When GaBP2 in No. 156 (uniaxially strained by +1% along [1-100]) is calculated with r2SCAN meta-GGA, the lowest zone-center optical phonon frequency (negative if imaginary) is 129.1 cm-1, the lattice thermal conductivity at room temperature, averaged over x, y and z is 51.13 W/(m K), the basal-plane (⊥ c) lattice thermal conductivity at room temperature is 52.97 W/(m K), the c-axis lattice thermal conductivity at room temperature is 47.44 W/(m K) and the orientation-averaged phonon thermal conductivity at room temperature for isotopically pure material is 54.92 W/(m K).
When AgBS2 in No. 122 is calculated with DFT (PBEsol), the ΔEf is -0.30 eV per atom.
When Hf3CN2 in Immm is calculated with optB86b-vdW, the ΔEf is -1.74 eV per atom.
We ran DFT (PBEsol) on Ti2TaNi in No. 123 (lattice parameters set to Ti2MoNi values) (remark: without LO-TO splitting) and found that its highest phonon wavenumber at q = 0 (without LO–TO splitting) is 306 cm-1.
We ran DFT (PBEsol) on Ti3MoRu2 in No. 123 and found that its bulk modulus is 216 GPa.
We ran WC on BaRaCaSO6 in No. 216 and found that its theoretical bandgap energy is 2.98 eV.
When ordered GaAs0.25Sb0.75 in No. 25 is calculated with PET-OMat-S (machine-learned potential) (remark: without LO-TO splitting), the highest phonon wavenumber at q = 0 (without LO–TO splitting) is 231 cm-1.
We ran r2SCAN meta-GGA on Na3InI5Cl in No. 1 and found that its mean I–neighbor distance (4 nearest neighbors) is 3.187 angstrom.
We ran HSE06+D3(BJ) on N4S5 in No. 4 and found that its theoretical bandgap energy is 1.66 eV.
When RuSi2 in No. 225 is calculated with r2SCAN meta-GGA, the N(E) within ~0.2 eV of EF is 0.692 states/eV per atom and the mean carrier speed at the Fermi energy is 6.018 10⁵ m/s.
When Pd3Cu2Ge in No. 65 is calculated with WC, the N(E) within ~0.2 eV of EF is 0.273 states/eV per atom.
We ran HSE06 hybrid DFT on Sr2Cu2Ag in No. 71 and found that its theoretical bandgap energy is 0.00 eV.
When MgRuNi2C in No. 123 is calculated with RPA@r²SCAN, the ΔEf is -0.10 eV per atom.
When B6N5As in No. 25 is calculated with DFT (PBEsol), the N(E) within ~0.4 eV of EF is 0.048 states/eV per atom.
When ordered W0.25Mo0.75N in No. 25 is calculated with MS2, the N(E) within ~0.2 eV of EF is 0.536 states/eV per atom.
When Al6As5Sb in No. 21 (pressurized to 2 GPa) is calculated with B3LYP, the theoretical minimum direct energy gap is 2.382 eV.
We ran DFT (PBEsol) on Ba4Zr3PbO12 in No. 229 (uniaxially strained by -1.6% along [111]) and found that its volume is 14.7 Å^3/atom.
As measured, Nb3In (Pm-3n) has a volume of 18.64 Å³/atom (diffraction). We ran PET-OMAD-S (machine-learned potential) on A15 Nb3In and found that its volume is 18.2 Å^3/atom.
When Cd3Ga3Te2SeI3 in No. 157 is calculated with ωB97X, the theoretical minimum direct energy gap is 5.786 eV.
We ran r2SCAN meta-GGA on BiCuSeO in No. 129 (-0.75% equibiaxial strain in (001)) (remark: without LO-TO splitting) and found that its highest phonon wavenumber at q = 0 (without LO–TO splitting) is 429 cm-1.
We ran N12 on V3Ag2 in No. 69 and found that its N(E) within ~0.4 eV of EF is 0.898 states/eV per atom.
When VTiSi in I4/mmm is calculated with r²SCAN+SOC, the volume is 14.3 Å^3/atom.
When In4PAsSb2 in No. 160 is calculated with r²SCANh+SOC, the volume is 30.7 Å^3/atom.
When AuCuIn2Te4 in I-4 is calculated with r2SCAN meta-GGA, the volume is 31.8 Å^3/atom.
When Fr2Cs2CuBr3 in Cmmm is calculated with r2SCAN meta-GGA, the theoretical density is 4.163 g cm⁻³, the ⟨dNN⟩ is 3.684 angstrom, the unit cell dimension a is 10.46 angstrom, the unit-cell edge length b is 14.85 angstrom, the lattice constant c is 5.211 angstrom and the mean Fr–neighbor distance (6 nearest neighbors) is 3.699 angstrom.
We ran r2SCAN meta-GGA on Ag2CdGeSe3S in No. 8 and found that its volume is 25.5 Å^3/atom.
When AlIrZn2 in I-4m2 is calculated with HSE06 hybrid DFT, the N(E) within ~0.2 eV of EF is 0.243 states/eV per atom and the mean carrier speed at the Fermi energy is 7.387 10⁵ m/s.
When La2Zn2AlGa in Cm is calculated with r²SCAN+SOC, the N(E) within ~0.4 eV of EF is 0.514 states/eV per atom.
When MgAgF3 in R-3 is calculated with DFT (PBEsol), the εs is 7.4.
We ran HSE06 hybrid DFT on Heusler HfPd2Sn in Fm-3m and found that its bulk modulus is 162 GPa.
We ran DFT (PBEsol) on Cs2KInCl6 in No. 148 and found that its highest Γ-point phonon frequency of the simulation cell is 277.0 cm-1.
We ran r²SCAN+D3(BJ) on HfZr3O8 in P1 and found that its theoretical bandgap energy is 4.22 eV.